Calculated properties

When Ti3Pd5 (P4/mmm) is calculated with r2SCAN meta-GGA, the a is 3.276 Å, the c is 11.45 Å, the density is 9.134 g/cm^3, the mean nearest-neighbour distance is 2.661 Å, the min. Ti–1NN distance is 2.611 Å and the distance from Ti to its farthest first-shell neighbor is 3.276 Å. Experiment gives it a = 3.263, c = 11.436 Å (tetragonal tP8).
We ran r2SCAN meta-GGA on tetragonal IrIn6 intermetallic (#123) ((110) plane strained biaxially by -3%) and found that its a is 4.613 Å, its c is 7.756 Å, its density is 8.888 g/cm^3, its mean nearest-neighbour distance is 2.872 Å, its min. Ir–1NN distance is 2.761 Å and its distance from Ir to its farthest first-shell neighbor is 2.761 Å.
We ran r2SCAN meta-GGA on monoclinic Pb2Mg2Se3Te (#8) and found that its a is 13.87 Å, its lattice parameter b is 4.169 Å, its c is 7.589 Å, its density is 6.355 g/cm^3, its mean nearest-neighbour distance is 2.796 Å and its conventional unit-cell parameter β is 99.80 degrees.
When tetragonal Cu4Sn intermetallic (#87) is calculated with r2SCAN meta-GGA, the a is 5.943 Å, the c is 3.815 Å, the density is 9.191 g/cm^3, the mean nearest-neighbour distance is 2.557 Å, the min. Sn–1NN distance is 2.658 Å and the distance from Sn to its farthest first-shell neighbor is 2.710 Å.
When tetragonal Ga3P2Sb (#119) ((001) plane strained biaxially by +1.6%) is calculated with r2SCAN meta-GGA, the a is 4.078 Å, the c is 16.79 Å, the density is 4.672 g/cm^3, the mean nearest-neighbour distance is 2.446 Å, the min. Sb–1NN distance is 2.596 Å and the distance from Sb to its farthest first-shell neighbor is 2.596 Å.
When monoclinic HfTe3 (hafnium telluride) (#11) is calculated with r2SCAN+D3(BJ), the a is 5.897 Å, the lattice parameter b is 3.903 Å, the c is 10.16 Å, the density is 8.047 g/cm^3, the mean nearest-neighbour distance is 2.894 Å and the conventional unit-cell parameter β is 97.91 degrees. Measurements on it find a = 5.88, b = 3.9, c = 10.063 Å (monoclinic ZrSe3-type, 295 K, powder XRD, on the paper's own axes).
We ran r2SCAN meta-GGA on orthorhombic CrB4 (chromium boride) (#71) (-1.6% [100] uniaxial strain) and found that its a is 2.803 Å, its lattice parameter b is 4.746 Å, its c is 5.469 Å, its density is 4.348 g/cm^3, its mean nearest-neighbour distance is 1.794 Å and its min. B–1NN distance is 1.720 Å. In experiments on CrB4 (Immm), a = 2.866, b = 4.744, c = 5.477 Å (diffraction, on the paper's own axes). In experiments on unstrained CrB4 (orthorhombic, Pnnm), the density is 4.25 g/cm³.
We ran GGA-PBEsol on orthorhombic GaIn3N2As2 (#35) and found that its a is 7.458 Å, its lattice parameter b is 7.766 Å, its c is 5.473 Å, its density is 6.204 g/cm^3 and its mean nearest-neighbour distance is 2.203 Å.
We ran r2SCAN meta-GGA on scheelite-type MoPbO4 and found that its a is 5.455 Å, its c is 12.07 Å, its density is 6.792 g/cm^3, its mean nearest-neighbour distance is 1.916 Å, its min. Pb–1NN distance is 2.613 Å and its distance from Pb to its farthest first-shell neighbor is 2.639 Å. As measured, it has a = 5.435, c = 12.11 Å (wulfenite) and a density of 6.8 g/cm³ (wulfenite, given as specific gravity).
We ran r2SCAN meta-GGA on tetragonal Ga2AlP3 (gallium aluminum phosphide) (#119) and found that its a is 3.861 Å, its c is 16.36 Å, its density is 3.533 g/cm^3 and its mean nearest-neighbour distance is 2.362 Å.
We ran r2SCAN meta-GGA on monoclinic CaS2 (calcium sulfide) (#15) and found that its a is 8.841 Å, its lattice parameter b is 4.348 Å, its c is 8.016 Å, its density is 2.582 g/cm^3, its mean nearest-neighbour distance is 2.370 Å and its conventional unit-cell parameter β is 119.5 degrees.
We ran r2SCAN meta-GGA on orthorhombic TiNbW2N4 (titanium niobium tungsten nitride) (#25) and found that its a is 2.832 Å, its lattice parameter b is 2.889 Å, its c is 9.977 Å, its density is 11.48 g/cm^3 and its mean nearest-neighbour distance is 2.160 Å.